According to DFT-PBE, rhombohedral Al2 Cs2 O3 S1 [R-3m] has a lattice parameter along the a axis of 5.839 Å, a c of 17.03 Å, a mass density of 3.962 g/cm3 and a mean distance to the closest neighbouring atom of 2.255 Å.
At the DFT-r2SCAN level, rhombohedral Bi1 Na1 O6 Zr2 [R3] shows a lattice parameter along the a axis of 5.731 Å, a c of 14.41 Å, a mass density of 6.205 g/cm3, a mean distance to the closest neighbouring atom of 2.116 Å, a d_min(Zr–first shell) of 2.026 Å and a largest Zr–ligand distance in the first coordination shell of 2.210 Å.
At the DFT-PBE level, monoclinic Ge1 N4 Si2 [P2_1/m] (+1.6% axial strain in the [001] direction) shows a lattice parameter along the a axis of 7.779 Å, a lattice parameter b of 2.977 Å, a c of 7.944 Å, a mass density of 3.861 g/cm3, a mean distance to the closest neighbouring atom of 1.761 Å and a d_min(Si–first shell) of 1.742 Å.
According to DFT-PBEsol, orthorhombic Al2 Ca1 Hf1 O6 [Imm2] has a lattice parameter along the a axis of 5.221 Å, a lattice parameter b of 7.420 Å, a c of 5.148 Å, a mass density of 6.137 g/cm3, a mean distance to the closest neighbouring atom of 1.940 Å and a d_min(Hf–first shell) of 2.060 Å.
According to rev-vdW-DF2, CdPbAsCl [P3m1] has a lattice parameter along the a axis of 3.569 Å, a c of 19.91 Å, a mass density of 6.500 g/cm3, a mean distance to the closest neighbouring atom of 2.873 Å, a d_min(Pb–first shell) of 2.867 Å and a largest Pb–ligand distance in the first coordination shell of 3.569 Å.
According to DFT (LDA), Ti5Al2C3 MAX phase has a lattice parameter along the a axis of 3.023 Å, a c of 47.73 Å, a mass density of 4.343 g/cm3, a mean distance to the closest neighbouring atom of 2.224 Å, a d_min(C–first shell) of 2.042 Å and a largest C–ligand distance in the first coordination shell of 2.159 Å. In the lab, it shows a = 3.064, c = 48.23 Å (powder, X-ray diffraction).
According to DFT-PBE, PbBi [C2/m] (-1.6% biaxial strain in the (001) plane) has a lattice parameter along the a axis of 15.69 Å, a lattice parameter b of 4.669 Å, a c of 7.741 Å, a mass density of 9.843 g/cm3, a mean distance to the closest neighbouring atom of 3.200 Å and a d_min(Pb–first shell) of 3.183 Å.
At the DFT-PBE level, tetragonal Fe3 Mn1 Ni2 Pd2 [P4mm] shows a lattice parameter along the a axis of 2.676 Å, a c of 14.37 Å, a mass density of 8.919 g/cm3 and a mean distance to the closest neighbouring atom of 2.580 Å.
According to DFT-PBE, cubic nickel disilicide [Fm-3m] has a lattice parameter along the a axis of 5.443 Å, a mass density of 4.730 g/cm3, a mean distance to the closest neighbouring atom of 2.357 Å, a d_min(Si–first shell) of 2.357 Å and a largest Si–ligand distance in the first coordination shell of 2.357 Å. As measured, it has a = 5.406 Å (cubic) and a density of 4.83 g/cm³.
At the DFT-PBEsol level, monoclinic Al1 N5 Sc2 Y2 [Cm] shows a lattice parameter along the a axis of 10.12 Å, a lattice parameter b of 4.618 Å, a c of 7.166 Å, a mass density of 5.006 g/cm3, a mean distance to the closest neighbouring atom of 2.149 Å and a conventional-cell β of 133.7 degrees.
At the DFT-r2SCAN level, orthorhombic Ge2 Nb1 W1 [Pmmm] (pressurized to 3 GPa) shows a lattice parameter along the a axis of 3.386 Å, a lattice parameter b of 3.988 Å, a c of 4.699 Å, a mass density of 11.04 g/cm3, a mean distance to the closest neighbouring atom of 2.616 Å and an average Ge-site bond length (12 nearest neighbors) of 2.864 Å.
At the DFT-PBEsol level, orthorhombic cobalt digermanide [Cmce] (-1% axial strain in the [010] direction) shows a lattice parameter along the a axis of 10.80 Å, a lattice parameter b of 5.541 Å, a c of 5.615 Å, a mass density of 8.074 g/cm3, a mean distance to the closest neighbouring atom of 2.439 Å and a d_min(Co–first shell) of 2.436 Å. In the lab, unstrained CoGe2 (face-centered orthorhombic) shows a density of 7.5 g/cm³.
At the DFT-PBEsol level, tetragonal ordered Hf0.5Ti0.5O2 [P4/nbm] shows a lattice parameter along the a axis of 5.028 Å, a c of 4.854 Å, a mass density of 7.859 g/cm3, a mean distance to the closest neighbouring atom of 1.916 Å, a d_min(Ti–first shell) of 1.865 Å and a largest Ti–ligand distance in the first coordination shell of 1.865 Å. When Hf0.5Ti0.5O2 (Pbcn) is measured, the density is 7.21 g/cm³.
According to DFT-PBE, monoclinic Al1 Ga1 In2 O6 [Cm] (+1% (001) biaxial strain) has a lattice parameter along the a axis of 12.75 Å, a lattice parameter b of 3.271 Å, a c of 6.017 Å, a mass density of 5.659 g/cm3, a mean distance to the closest neighbouring atom of 1.934 Å and a d_min(Ga–first shell) of 1.940 Å.
According to DFT-PBEsol, HfNb3O8 [Cmmm] has a lattice parameter along the a axis of 6.825 Å, a lattice parameter b of 6.901 Å, a c of 6.047 Å, a mass density of 6.824 g/cm3, a mean distance to the closest neighbouring atom of 2.034 Å and a d_min(Nb–first shell) of 2.020 Å.
At the PBE+D3(BJ) level, hexagonal Hg1 Pb1 Se1 Te1 [P6_3mc] (+2.4% (0001) biaxial strain) shows a lattice parameter along the a axis of 4.501 Å, a c of 16.46 Å, a mass density of 7.064 g/cm3, a mean distance to the closest neighbouring atom of 2.832 Å, a d_min(Se–first shell) of 2.626 Å and a largest Se–ligand distance in the first coordination shell of 2.626 Å.
At the DFT-PBEsol level, Bi7Br3 [C2/m] shows a lattice parameter along the a axis of 17.98 Å, a lattice parameter b of 4.983 Å, a c of 7.487 Å, a mass density of 8.601 g/cm3, a mean distance to the closest neighbouring atom of 2.993 Å and a conventional-cell β of 101.6 degrees.
According to PBE+U, cubic Co3 Eu3 Sb4 [I-43d] has a lattice parameter along the a axis of 9.799 Å.
At the DFT-PBE level, cubic barium titanate shows a lattice parameter along the a axis of 4.020 Å, a mass density of 5.959 g/cm3 and a mean distance to the closest neighbouring atom of 2.177 Å. When it is measured, a = 4.007 Å (diffraction) and the density is 6 g/cm³ (cubic perovskite).
According to DFT-PBE, orthorhombic Ge3 O8 Ti1 [Immm] has a lattice parameter along the a axis of 5.868 Å, a lattice parameter b of 6.384 Å, a c of 6.418 Å, a mass density of 5.439 g/cm3 and a mean distance to the closest neighbouring atom of 1.911 Å.
According to DFT-PBE, wurtzite aluminum antimonide has a lattice parameter along the a axis of 4.390 Å, a c of 7.223 Å, a mass density of 4.098 g/cm3 and a mean distance to the closest neighbouring atom of 2.692 Å. Experiment gives AlSb (zincblende, F-43m) a density of 4.22 g/cm³.
According to PBE+D3(BJ), trigonal ordered MoSe1.5Te0.5 [P3m1] (+1% axial strain in the [11-20] direction) has a lattice parameter along the a axis of 3.335 Å, a c of 12.94 Å, a mass density of 7.371 g/cm3, a mean distance to the closest neighbouring atom of 2.560 Å, a d_min(Se–first shell) of 2.526 Å and a largest Se–ligand distance in the first coordination shell of 2.546 Å.
According to DFT-PBEsol, tetragonal niobium dioxide [I4_1/amd] has a lattice parameter along the a axis of 4.002 Å, a c of 8.708 Å, a mass density of 5.948 g/cm3, a mean distance to the closest neighbouring atom of 2.001 Å, a d_min(Nb–first shell) of 2.001 Å and a largest Nb–ligand distance in the first coordination shell of 2.138 Å. In experiments on NbO2 (I41/a), the density is 5.9 g/cm³ (X-ray).
According to DFT-PBEsol, Fe2CoNi [P2/m] (+2% uniaxial strain along [010]) has a lattice parameter along the a axis of 2.405 Å, a lattice parameter b of 4.009 Å, a c of 4.576 Å, a mass density of 8.720 g/cm3, a mean distance to the closest neighbouring atom of 2.405 Å and a d_min(Ni–first shell) of 2.405 Å.
At the PBE+U level, monoclinic Mn1 O6 W1 Y1 [C2/c] shows a lattice parameter along the a axis of 5.329 Å, a lattice parameter b of 8.840 Å, a c of 9.792 Å and a conventional-cell β of 91.80 degrees.
At the DFT (LDA) level, tetragonal As3 Cd4 Cs1 [P4/mmm] shows a lattice parameter along the a axis of 4.424 Å, a c of 10.52 Å, a mass density of 6.515 g/cm3 and a mean distance to the closest neighbouring atom of 2.824 Å. In experiments on it, a = 4.499, c = 10.787 Å (200 K, diffraction).
According to DFT-PBEsol, 4H-silver [P6_3/mmc] (+0.75% axial strain in the [1-100] direction) has a lattice parameter along the a axis of 2.886 Å, a c of 9.318 Å, a mass density of 10.72 g/cm3, a mean distance to the closest neighbouring atom of 2.859 Å, a d_min(Ag–first shell) of 2.859 Å and a largest Ag–ligand distance in the first coordination shell of 2.886 Å. Experimentally, unstrained Ag (Fm-3m) has a density of 10.5 g/cm³ (pure). Experimentally, unstrained Ag (P63/mmc) has a = 2.886, c = 10 Å (diffraction).
According to PBE+D3(BJ), Sn4S7Se [Pm] (+1.5% uniaxial strain along [100]) has a lattice parameter along the a axis of 6.481 Å, a lattice parameter b of 3.677 Å, a c of 11.63 Å, a mass density of 4.663 g/cm3, a mean distance to the closest neighbouring atom of 2.595 Å and a d_min(Sn–first shell) of 2.584 Å.
At the DFT-PBEsol level, rhombohedral C1 Cr1 Nb1 Si1 [R3m] (+2% (0001) biaxial strain) shows a lattice parameter along the a axis of 3.029 Å, a c of 18.81 Å, a mass density of 6.166 g/cm3, a mean distance to the closest neighbouring atom of 2.175 Å, a d_min(Nb–first shell) of 2.174 Å and a largest Nb–ligand distance in the first coordination shell of 2.174 Å.
According to PBE+D3(BJ), gamma-gallium selenide [R3m] (+1.5% (0001) biaxial strain) has a lattice parameter along the a axis of 3.836 Å, a c of 23.55 Å, a mass density of 4.934 g/cm3, a mean distance to the closest neighbouring atom of 2.476 Å, a d_min(Se–first shell) of 2.498 Å and a largest Se–ligand distance in the first coordination shell of 2.499 Å. In experiments on unstrained GaSe (3-layer polytype, R3m), a = 3.755, c = 23.92 Å. In experiments on unstrained GaSe (hexagonal, P63/mmc), the density is 5.03 g/cm³.
According to DFT-PBEsol, orthorhombic Mo3 Ta1 Ti2 [Cmmm] (-1% (001) biaxial strain) has a lattice parameter along the a axis of 3.144 Å, a lattice parameter b of 4.546 Å, a c of 13.10 Å, a mass density of 10.01 g/cm3, a mean distance to the closest neighbouring atom of 2.676 Å and a d_min(Mo–first shell) of 2.652 Å.
At the PBE+D3(BJ) level, trigonal ordered PtSe1.25Te0.75 [P3m1] (+3% axial strain in the [1-100] direction) shows a lattice parameter along the a axis of 3.966 Å, a c of 19.30 Å, a mass density of 10.03 g/cm3, a mean distance to the closest neighbouring atom of 2.595 Å, a d_min(Te–first shell) of 2.640 Å and a largest Te–ligand distance in the first coordination shell of 2.693 Å.